DFT results

PBEsol+DMFT predicts that In1 O3 Ru1 [Pnma, orthorhombic] (in the YRuO3 lattice) has a maximum dynamically screened moment of a d shell in the paramagnetic state of 0.849 Bohr magnetons, a maximum equal-time d-shell moment of 1.397 Bohr magnetons and an effective mass enhancement of 3.277.
DFT (PBEsol) gives Ge4 S1 Se1 Sn4 Te6 [Pm, monoclinic] (remark: doubtful: the gap is so narrow that the bands may be inverted) a hole effective mass (harmonic mean over directions) of 0.098 m0.
HSE06 hybrid DFT predicts that Co2 Er1 Zr1 [Fm-3m, cubic] (biaxially strained by +1.5% in the (110) plane) has a density of states within about 0.2 eV of the Fermi energy of 0.456 states/eV per atom, a spin polarisation near the Fermi level of 22.42 %, a maximum site-projected spin moment of 2.731 Bohr magnetons, a strain energy of 5.024 meV per atom and a mean in-plane stress σ∥ (positive = tensile) of 2.749 GPa.
HSE06 hybrid DFT predicts that Ag2 Cu2 Ir2 Ni1 [P1, triclinic] (46% unlike-species pairs, P1 ordering) has a theoretical bandgap of 0.00 eV.
TASK predicts that C3 Hf4 Sn1 [P63/mmc, hexagonal] has a reflectance at 589 nm of 50.97 %, a n(589 nm) of 3.041, a k at 589 nm of 2.912, a n(193 nm) of 1.865 and a k at 193 nm of 1.953.
PET-MAD-S 1.6+D3(BJ) (machine-learned potential) predicts that Cs1 Ge1 N1 [P4/nmm, tetragonal] has a volume of 32.3 A^3/atom.
PET-OMat-S+D3(BJ) (machine-learned potential) predicts that Pr2Zr2O5S2 [I4/mmm] has a volume of 17.5 A^3/atom.
DFT (PBEsol) predicts that Rh7 Sn3 [C2/m, monoclinic] (at p = 9 GPa) has a density of states within about 0.2 eV of the Fermi energy of 0.606 states/eV per atom.
MS1 gives Sb2 U1 [P4/nmm, tetragonal] (uniaxial [100] strain of +1.5%) (remark: doubtful: the cells may be in different spin or electronic states, so their differences needn't come from the stated change) a reflectance at 589 nm of 54.36 %, a n(589 nm) of 3.288, a k at 589 nm of 3.229, a n(193 nm) of 1.356 and a k at 193 nm of 2.756.
r2SCAN meta-GGA predicts that Cd2 Co5 Fe1 [I4/mmm, tetragonal] has a density of states within about 0.2 eV of the Fermi energy of 0.590 states/eV per atom, a spin polarisation near the Fermi level of -48.83 % and a maximum site-projected spin moment of 2.903 Bohr magnetons.
DFT (PBEsol) predicts that TiCo4Ge3 [I4/mmm] has a net spin moment of 0.34 Bohr magnetons per atom.
r2SCAN meta-GGA gives Ga1 In5 P4 Sb2 [Pmm2, orthorhombic] an enthalpy of formation of -0.28 eV atom⁻¹.
rVV10 gives Ge1 Se1 Te1 [Immm, orthorhombic] (at p = 1.5 GPa) a density of states within about 0.2 eV of the Fermi energy of 0.363 states/eV per atom.
DFT (PBEsol) predicts that BaSr3Y2O6 [C2] has a mass density of 5.827 g/cm3, a mean nearest-neighbor separation of 2.402 Å, a lattice parameter a of 6.144 Å, a b-axis lattice constant of 10.84 Å, a c-axis length of 6.139 Å and an angle β between the conventional lattice vectors a and c of 110.1 °.
DFT (PBEsol) gives Al5 As2 In2 P5 [R3m, rhombohedral] a volume of 22.5 A^3/atom.
DFT (PBEsol) gives In2 O7 Si2 [P21/c, monoclinic] a volume of 11.9 A^3/atom. When In2 O7 Si2 (C2/m) is measured, the volume is 11.89 Å³/atom (300 K, diffraction).
r2SCAN meta-GGA gives SrPtGe3 [I4mm] (-4.5% biaxial strain in the (001) plane) a volume of 19.6 A^3/atom.
HSE06 hybrid DFT predicts that Ni5 Pt3 Sn4 Zr4 [P-43m, cubic] (remark: doubtful: it includes the strain energy of another functional's geometry) has an enthalpy of formation of -0.73 eV atom⁻¹.
HSE06 hybrid DFT predicts that Ag1 Pd1 Pt4 Si2 [Cm, monoclinic] has an enthalpy of formation of -0.54 eV atom⁻¹.
MEAM (force field) gives Co1 Ni2 [C2/m, monoclinic] (uniaxial [010] strain of -2%) a volume of 10.9 A^3/atom.
r2SCAN meta-GGA predicts that AsS [C2/c] (remark: doubtful: it includes the strain energy of another functional's geometry) has an enthalpy of formation of -0.18 eV atom⁻¹. In experiments on it, the formation enthalpy is -31 kJ/mol (β, 298.15 K).
SCAN+rVV10 predicts that Ru3 Si1 [Fm-3m, cubic] has an enthalpy of formation of -0.01 eV atom⁻¹.
HISS gives C10H6Ga2F4N4 [C2/m, monoclinic] (uniaxial [001] strain of +3%) a theoretical Eg (direct) of 5.508 eV.
r2SCAN+rVV10 predicts that SrPdIrAl5 [Imm2] has an enthalpy of formation of -0.68 eV atom⁻¹.
mBJ gives hawleyite (CdS) (uniaxial [110] strain of +2%) a hole effective mass (harmonic mean over directions) of 0.568 m0. Measurements on unstrained CdS (P63mc) find a hole mass of 0.8 m_e (density-of-states).
r2SCAN meta-GGA gives La1 O3 Y1 [Imma, orthorhombic] an incompressibility of 136 GPa.
HISS predicts that Au3 Ca2 Ga4 Ni1 [P-4m2, tetragonal] (biaxially strained by +2.4% in the (100) plane) has a density of states within about 0.2 eV of the Fermi energy of 0.342 states/eV per atom and a mean in-plane stress σ∥ (positive = tensile) of 2.595 GPa.
TASK gives β-SnS [Cmcm] (-0.8% uniaxial strain along [010]) a median optical transition energy E_med of 3.682 eV.
SevenNet-l3i5 (machine-learned potential) predicts that Mo2 Nb3 W3 [Cmm2, orthorhombic] (uniaxial [100] strain of +3%) has a volume of 16.9 A^3/atom.
MACE-MPA-0 (machine-learned potential) gives Nb2Cr3Fe [R-3m] a lowest zone-center optical phonon frequency (negative if imaginary) of 86.26 1/cm.
BLYP predicts that Mg6GeO8 [Fm-3m] (-1.6% biaxial strain in the (001) plane) has a CBM effective mass of 0.39 m0.
GFN1-xTB (tight binding) gives Ge1 Pt7 [Fm-3m, cubic] (uniaxial [110] strain of +2%) a volume of 16.3 A^3/atom.